MgAg2Cu [I4/mmm], -2.4% biaxial strain in the (110) plane; HSE12s; calculated band gap: 0.00 eV
YScCuAg [F-43m], on the lattice of YScAuAg; LDA (VWN); calculated band gap: 0.00 eV
Sc3HfZr2Ni6 [C2/m]; HSE06 hybrid DFT; calculated band gap: 0.00 eV
MgSiN2 (magnesium silicon nitride) [I-42d], at 15 GPa; HSE06 hybrid DFT; calculated band gap: 4.88 eV; vs expt.: MgSiN2 (wurtzite-type superstructure, orthorhombic, Pna21) at ambient pressure: band gap 5.6 eV (powder, X-ray absorption and emission spectroscopy)